First-principles data

SnSSe in P2_1/m, No. 11, 2D sheet, 2 ML by revPBE+D3(BJ) => valence band maximum below the vacuum level 6.0 eV
ordered Mg0.4Zn0.6O in Imm2, No. 44 by B3LYP => theoretical largest gap near EF 3.556 eV, theoretical energy gap between occupied and unoccupied states 3.556 eV; vs measured: Mg0.4Zn0.6O (alloy, wurtzite, P63mc): optical gap 4.35 eV (film, 298 K, approximate, excitonic absorption edge, barrier layers, optical transmittance)
Ga6P5As in Pm, Al substituting for Ga (site 3 of 6), 1 in 12 by PW91 (remark: doubtful) => theoretical largest gap near EF 1.335 eV
FeTl2GeTe4 in I-42m, No. 121, (100) surface, t_film = 4.1 Å by DFT (PBEsol) => avg. NN distance rNN 2.797 Å, separation of the film's two opposite outermost atomic planes 2.677 Å, separation of the closest pair of atoms 2.572 Å
tin dioxide in I-42d, No. 122, (110) surface, t_film = 10.3 Å by HSE06@PBE => electron affinity χ 5.9 eV; vs measured: SnO2 (phase not stated): electron affinity 4.3 eV (conduction band minimum relative to vacuum)
Heusler VNi2Sn in Fm-3m by AM05 => total magnetic moment per atom 0.2 μ_B/atom
ordered Mg0.75Zn0.25O in R-3m, No. 166, (11-20) surface, t_film = 7.5 Å by rigid-ion Morse (force field) => surface energy 2.0 J/m^2
Cu2O in Pn-3m, (111) surface, 5.0 Å film by DFT (PBE) => avg. NN distance rNN 1.848 Å, separation of the film's two opposite outermost atomic planes 4.032 Å, separation of the closest pair of atoms 1.824 Å
PtSeTe in P3m1, No. 156, (11-20) surface, t_film = 3.9 Å by DFT (PBE) => electron affinity χ 4.2 eV
ilmenite potassium metaantimonate by DFT-LDA => volume 15 Å³ per atom; vs measured: volume 15.11 Å³/atom (diffraction)
Na3LiTa4O12 in R32 by r2SCAN meta-GGA (remark: doubtful) => electron effective mass 0.54 m₀
Hg3Zn2CdS3Se3 in P31m by Stillinger-Weber (force field) => volume 25 Å³ per atom
alpha-sodium disulfide, (10-10) surface, t_film = 17.7 Å by DFT (PBEsol) => electron affinity χ 3.5 eV
HfZrCN in P4/mmm, No. 123 by DFT (PBEsol) => electronic density of states near the Fermi level (within about 0.4 eV) 0.225 states/eV per atom
TaScBa2O6 in P4/mmm, No. 123, nitrogen replacing oxygen (next to 1 Ta), 1 of 24 replaced by r²SCAN+D3(BJ) => total spin magnetic moment of the cell 1 μ_B, maximum local spin moment 0.518 μ_B
niobium, thin film exposing the (111) face, thickness t ≈ 10 Å by DFT (PBE) => E_vac − EF 3.8 eV